First-principles data

vdW-DF-cx gives rhombohedral tantalum disulfide [R3̄m, No. 166] a lowest optical-branch frequency at the BZ center (negative for an imaginary mode) of 218.4 1/cm.
r²SCAN gives trigonal LaYCu₂Ga₂ [P3̄m1, No. 164] a volumetric mass density of 6.616 g/cm3, a ⟨dNN⟩ of 2.731 Å, an a-axis length of 4.384 Å, a cell parameter along the c axis of 7.455 Å and a mean distance between the gallium site and the 3 closest atoms of 2.532 Å.
r²SCAN predicts that tetragonal Cs₂TlVSe₄ [I4̄2m, No. 121] (2 GPa) has an ε(0) of 11.
rev-vdW-DF2 gives stibnite antimony trisulfide [Pnma, No. 62] (remark: doubtful: it includes the strain energy of another functional's geometry) a formation energy per atom of -0.4 eV atom⁻¹. Experiment gives it a formation enthalpy of -35.7 kcal/mol (291 K).
evGW0@r²SCAN gives monoclinic K₂SnBr₄ [C2/m, No. 12] a calculated bandgap energy of 4.2 eV.
HSE06 gives SrZn2Y [Fm-3m] an average DOS within approximately ±0.2 eV of the Fermi level of 0.597 states/eV per atom, a mean carrier speed at the Fermi energy of 5.419 10⁵ m/s, a shear modulus (VRH average) of 25.89 GPa, a polycrystalline Young's modulus (Hill) of 63.92 GPa, a c11 of 65.86 GPa and a c12 of 27.21 GPa.
PBEsol gives YPd5Ge [P4/mmm] a ρ(300 K) of 6 μΩ·cm.
SCAN+rVV10 predicts that VNb2 [I4/mmm] has an average volume per atom of 16 A^3/atom.
r²SCAN gives Li5PS [P4/mmm] (+1.6% uniaxial strain along [001], other dimensions held) an ε(0) of 15.
r²SCAN gives tetragonal Ba₅Sb₂OTe [P4/mmm, No. 123] (remark: without LO-TO splitting) a highest phonon wavenumber at q = 0 (without LO–TO splitting) of 224 1/cm.
HSE06 predicts that tetragonal Ag₄SnSb [P4/mmm, No. 123] has a bulk modulus B0 of 73 GPa.
rVV10 gives monoclinic Be₂F₃I [Cm, No. 8] (remark: doubtful) a hole conductivity effective mass (directional harmonic mean) of 1.859 m0.
HSE06 gives monoclinic ordered Sr₀.₅Ca₀.₅O₂ [P2/c, No. 13] a max. Γ phonon freq. (computed cell) of 953.4 1/cm and an energy of mixing ΔE_mix (reference states: SrO₂ and CaO₂, both in space group C2/c) of 12.75 meV atom⁻¹.
r²SCAN predicts that rhombohedral Zn₃InAlSe₆ [R3, No. 146] has an a-axis length of 6.940 Å, a cell parameter along the c axis of 19.62 Å, a volumetric mass density of 4.941 g/cm3, a ⟨dNN⟩ of 2.426 Å and an average distance from Se to its 3 nearest neighbors of 2.476 Å.
PBEsol predicts that tetragonal Co₅Li [P4/mmm, No. 123] has a lowest optical-branch frequency at the BZ center (negative for an imaginary mode) of 94.52 1/cm.
r²SCAN predicts that T′-phase lanthanum cuprate ((100) in-plane biaxial strain of -0.75%) has an average volume per atom of 14 A^3/atom. Experiment gives unstrained La2CuO4 (Cmce) a volume of 13.63 Å³/atom (diffraction).
LDA predicts that tetragonal ordered BeS₀.₅Se₀.₅ [I4̄2d, No. 122] has a Debye characteristic temperature from elastic data of 558.4 K.
PBEsol gives MgCd4O5 [I4/m] an average DOS within approximately ±0.2 eV of the Fermi level of 0.128 states/eV per atom.
PBEsol gives rhombohedral Li₄CaAs₂ [R3̄m, No. 166] a CBM effective mass of 0.38 m0.
r²SCANh gives RaSrMgMoO6 [F-43m] (on the lattice of BaSrMgMoO6) a calculated bandgap energy of 3.3 eV.
PBEsol gives Cd4As5P3 [P2] a shear modulus (VRH average) of 23.11 GPa, a polycrystalline Young's modulus (Hill) of 59.72 GPa, a max. Γ phonon freq. (computed cell) of 368.2 1/cm, an energy of mixing ΔE_mix (reference states: CdAs₂ and CdP₂, both in space group I4122) of 17.61 meV atom⁻¹, a Poisson's ratio νH in the Hill approximation of 0.292 and a polycrystalline P-wave velocity of 3.819 km s⁻¹.
r²SCAN gives monoclinic ordered Hf₀.₅Zr₀.₅MoN₂ [P2/m, No. 10] an average DOS within approximately ±0.2 eV of the Fermi level of 0.303 states/eV per atom.
WC predicts that tetragonal RhPt₂Zn [I4̄m2, No. 119] has an average DOS within approximately ±0.2 eV of the Fermi level of 1.251 states/eV per atom and a mean carrier speed at the Fermi energy of 2.102 10⁵ m/s.
PBEsol gives half-Heusler LiCaP a Poisson's ratio νH in the Hill approximation of 0.301, a polycrystalline P-wave velocity of 6.030 km s⁻¹, an aggregate shear-wave velocity VS of 3.215 km s⁻¹ and a Debye characteristic temperature from elastic data of 381.0 K.
HSE06 predicts that tetragonal ordered BeSe₀.₅Te₀.₅ [I4̄2d, No. 122] ((100) in-plane biaxial strain of +1.5%) has a calculated bandgap energy of 2.9 eV.
PBEsol predicts that α-zinc diphosphide [P4₃2₁2, No. 96] (+1.5% [001]/[100] shear strain) has a lowest optical-branch frequency at the BZ center (negative for an imaginary mode) of 57.51 1/cm, a relative permittivity εr (electronic contribution, averaged over directions) of 10.32 and a static refractive index n(0) averaged over directions of 3.212. In experiments on unstrained ZnP2 (P41212), the refractive index is 3.115 (single crystal, at 632.8 nm, along c, 293 K).
MACE-MPA-0 (machine-learned potential) predicts that hexagonal MgRh₅ [P6̄2m, No. 189] ((0001) in-plane biaxial strain of +1%) has a lowest optical-branch frequency at the BZ center (negative for an imaginary mode) of 99.16 1/cm.
r²SCAN+D4 gives N2H8AtCl [F-43m] an ε(0) of 10.
vdW-DF gives tetragonal CaMgAu₂ [P4/mmm, No. 123] (+1.2% [100]/[001] shear strain) an average DOS within approximately ±0.2 eV of the Fermi level of 0.412 states/eV per atom, a mean carrier speed at the Fermi energy of 8.144 10⁵ m/s, a strain energy Es of 0.273 meV atom⁻¹ and a shear stress of 0.347 GPa.
rVV10 gives trigonal NbPt₃S₈ [P3̄m1, No. 164] (at the lattice parameters of NbSn₃S₈) (remark: without LO-TO splitting) a highest phonon wavenumber at q = 0 (without LO–TO splitting) of 305 1/cm.
LDA gives triclinic GaBr₂I [P1̄, No. 2] a bulk modulus B0 of 12 GPa.
rVV10 predicts that Hf2SnSe6 [P-3m1] (+1% biaxial strain in the (0001) plane) has a lowest optical-branch frequency at the BZ center (negative for an imaginary mode) of 17.48 1/cm.